Simulation summary

Within r²SCAN, Hf3CO (R3m) is found to have a crystallographic density Dx of 13.09 g/cm3, an energy above the convex hull of competing phases of 63 meV per atom, a crystal binding energy relative to isolated atoms of 7.46 eV/atom and a density of states at the Fermi level of 0.26 per eV per atom.
the lead copper tungsten oxide PbCu₇W₈O₃₂ (C2) was studied in HSE, where its calculated band-gap energy equals 2.15 eV.
Within HSE, ordered K₀.₂₅Na₁.₇₅BaMgP₂O₈ (P1) is found to have a calculated band-gap energy of 7.03 eV.
Within r²SCAN, Ca₃HgZn₂Al₁₀Te₂₀ (P1) is found to have an energy above the convex hull of competing phases of 33 meV per atom.
Within r²SCAN, the scandium tantalum carbide ScTa₂C₃ (R3m) is found to have a calculated band-gap energy of 0.00 eV.
Within r2SCAN+rVV10, the mercury hafnium selenide Hg₂HfSe₂ (P3̄m1) is found to have a net magnetization of 0.00 Bohr magnetons per atom.
Within r2SCAN+rVV10, In2Mo3O12 (R-3c) is found to have a CBM effective mass of 7.87 m_0.
A (221)-oriented surface of zirconium manganese germanide Zr₂MnGe₂ (P4/mbm) was studied in r²SCAN, where its γ_surf equals 1.63 J/m².
Within HSE06+D3, AuIn₁₁Si₁₂Se₃₆ (P1) is found to have a calculated band gap with SOC of 0.99 eV, a crystallographic density Dx of 5.45 g/cm3 and an energy above the convex hull of competing phases of 21 meV per atom.
Within r²SCAN, Sc₆Cu₃Ga intermetallic (P4/nmm) is found to have an average volume per atom of 19.1 Å³/atom.
CsSm2CuSe4 (Cmcm) was studied in r2SCAN+rVV10 (remark: 4f levels left out), where its calculated band-gap energy equals 1.00 eV.
Within a learned potential, on a structure that the potential relaxed and DFT didn't, BaGe (P3121) is found to have an equilibrium volume V0 from ML force field relaxation only (no DFT relaxation) of 32.81 Å³/atom, a MLIP formation energy (MLIP-relaxed structure, no DFT relaxation) of -0.541 eV/atom and a MLP-predicted formation energy with respect to competing phases for a structure relaxed by the MLP only, without DFT of 140 meV per atom. Experiment gives BaGe (Cmcm) a volume of 32.45 Å³/atom (diffraction).
Within r²SCAN, the (132) surface of Sn9As6OS2 (Cm) (remark: on the Sn5As2S2 side of (132), with the saddle 0.24 eV below the gas) is found to have a dissociative adsorption barrier of gas-phase H₂O (r2SCAN) of 0.00 eV.
A (001)-oriented surface of copper palladium tungsten telluride CuPd₂WTe₄ (P4̄2m) (sites: 2) was studied in RPA, on RPBE's structures (remark: relaxed again to a volume 12% larger than its try's), where its CO adsorption energy (RPA) equals -0.36 eV.
Ti₅NiCd₂ intermetallic (P4mm) was studied in r²SCAN, where its site magnetic moment (max.) equals 0.33 μ_B, its magnetisation μ0M equals 0.00 T, its absolute spin polarisation at the Fermi level equals 0.00 % and its ferromagnetic stabilization energy relative to the lowest competing magnetic order equals -5 meV per magnetic atom.
Within HSE, AlSbO₄ (aluminum antimonate) (I4₁md) is found to have a calculated band-gap energy of 3.42 eV.
CsGdF4 (P21/m) was studied in r²SCAN, where its average volume per atom equals 19.3 Å³/atom.
A (101̄4)-oriented surface of calcium hafnium oxide CaHf₃O₇ (R3̄m) was studied in r²SCAN, where its γ_surf equals 0.89 J/m².
Within r²SCAN, EuZn7Ni8(CN)32 (I-42m) is found to have an E_form of 0.14 eV/atom.
B2 IrAl (elements: metals) was studied in r²SCAN, where its minimum site-exchange energy of two unlike atoms equals 4.10 eV.
Within r²SCAN, the hafnium titanium nitride HfTi₂N₃ (P6₃/mmc) is found to have a shear modulus of 184 GPa and an elastic modulus of 454 GPa.
Within r²SCAN, the copper tantalum oxide CuTaO₃ (P1̄) is found to have an average volume per atom of 12.8 Å³/atom.
Tl₂Sr₂TiNb₂O₁₀ (Fmm2) was studied in r²SCAN, where its average volume per atom equals 14.3 Å³/atom.
SrLaAlGeN4 (I-4) was studied in an estimate of Ce³⁺'s light (PBEsol ΔSCF and a learned potential's force constants, scaled to measurement), where its est. Ce(III) 5d-to-4f transition energy in emission equals 2.66 eV.